compound  symmetry  system  lab value  functional  result
LuCuO2  R-3m  at 1.5 GPa  -  DFT-r2SCAN  cell parameter a 3.419 Å; lattice parameter c 17.12 Å; density ρ 7.778 g/cc; mean NN distance 1.920 Å
sodium bismuth disulfide  #141  -  -  DFT-PBEsol  cell parameter a 5.621 Å; lattice parameter c 11.61 Å; density ρ 5.360 g/cc; mean NN distance 2.799 Å; minimum distance from Bi to its nearest neighbors 2.795 Å; distance from bismuth to the furthest atom in its first coordination sphere 2.813 Å
ordered Zr0.75Ti0.25N  #47  +1.6% biaxial strain parallel to (010)  -  DFT-PBE  cell parameter a 3.249 Å; lattice constant b 4.495 Å; lattice parameter c 6.497 Å; density ρ 6.609 g/cc; mean NN distance 2.247 Å; minimum distance from Zr to its nearest neighbors 2.247 Å
Cd5ZnTe6  #156  +1.5% biaxial strain parallel to (11-20)  -  DFT (LDA)  cell parameter a 4.514 Å; lattice parameter c 22.51 Å; density ρ 5.912 g/cc; mean NN distance 2.747 Å; minimum distance from Zn to its nearest neighbors 2.634 Å; distance from zinc to the furthest atom in its first coordination sphere 2.723 Å
Si2GeC  #186  +3% biaxial strain parallel to (0001)  -  DFT-PBE  cell parameter a 3.582 Å; lattice parameter c 11.79 Å; density ρ 3.569 g/cc; mean NN distance 2.077 Å; minimum distance from Ge to its nearest neighbors 2.314 Å; distance from germanium to the furthest atom in its first coordination sphere 2.400 Å
monoclinic tungsten diphosphide  -  +1% [001] uniaxial strain  WP2 (alpha, monoclinic OsGe2-type, C2/m): a = 8.49, b = 3.162, c = 7.456 Å (single crystal, single-crystal X-ray diffraction, on the paper's own axes); unstrained WP2 (α, C2/m): density = 9.3 g/cm³  DFT-PBEsol  cell parameter a 8.462 Å; lattice constant b 3.143 Å; lattice parameter c 7.526 Å; density ρ 9.370 g/cc; mean NN distance 2.384 Å; minimum distance from P to its nearest neighbors 2.191 Å
Hf3NbN4  #166  -2% biaxial strain parallel to (0001)  -  DFT-PBE  cell parameter a 3.128 Å; lattice parameter c 31.73 Å; density ρ 12.68 g/cc; mean NN distance 2.228 Å; minimum distance from N to its nearest neighbors 2.209 Å; distance from nitrogen to the furthest atom in its first coordination sphere 2.256 Å
W2Mo  #164  -  -  DFT-PBE  cell parameter a 4.495 Å; lattice parameter c 2.752 Å; density ρ 15.98 g/cc; mean NN distance 2.751 Å
Fe2CoNi5  Pmmm  -0.8% biaxial strain in the (100) plane  -  DFT-PBEsol  cell parameter a 3.501 Å; lattice constant b 3.496 Å; lattice parameter c 6.877 Å; density ρ 9.156 g/cc; mean NN distance 2.447 Å; minimum distance from Fe to its nearest neighbors 2.440 Å
EuHfO2Cl2  #99  -  -  DFT-PBEsol  cell parameter a 3.712 Å; lattice parameter c 7.261 Å; density ρ 7.192 g/cc; mean NN distance 2.410 Å
TiNb2CN2  #164  -  -  DFT-PBE  cell parameter a 3.104 Å; lattice parameter c 7.612 Å; density ρ 7.157 g/cc; mean NN distance 2.171 Å
SrPbHf2O6  Amm2  -1.6% uniaxial strain along [010]  -  DFT-PBEsol  cell parameter a 4.151 Å; lattice constant b 8.043 Å; lattice parameter c 8.176 Å; density ρ 9.098 g/cc; mean NN distance 2.145 Å; minimum distance from O to its nearest neighbors 2.024 Å
Ti4Co5Ni  #123  +0.5% biaxial strain parallel to (110)  -  DFT-PBEsol  cell parameter a 2.983 Å; lattice parameter c 13.70 Å; density ρ 7.423 g/cc; mean NN distance 2.480 Å; minimum distance from Co to its nearest neighbors 2.440 Å; distance from cobalt to the furthest atom in its first coordination sphere 2.983 Å
cinnabar-type mercury(II) telluride  -  under 0.5 GPa pressure  HgTe (coloradoite, F-43m) at ambient pressure: density = 8.09 g/cm³ (given as specific gravity of mineral)  DFT-r2SCAN  cell parameter a 4.616 Å; lattice parameter c 10.34 Å; density ρ 8.574 g/cc; mean NN distance 2.724 Å; minimum distance from Hg to its nearest neighbors 2.724 Å; distance from mercury to the furthest atom in its first coordination sphere 2.724 Å
Sr3SnTi2O9  Cmmm  +0.8% biaxial strain in the (001) plane  -  DFT-PBEsol  cell parameter a 5.628 Å; lattice constant b 16.90 Å; lattice parameter c 3.944 Å; density ρ 5.501 g/cc; mean NN distance 2.107 Å; minimum distance from Ti to its nearest neighbors 1.940 Å
ordered GeSe0.5Te0.5  #11  -  -  r2SCAN+rVV10  cell parameter a 9.166 Å; lattice constant b 3.982 Å; lattice parameter c 12.30 Å; density ρ 5.606 g/cc; mean NN distance 2.629 Å; cell angle beta (conventional cell) 111.7 °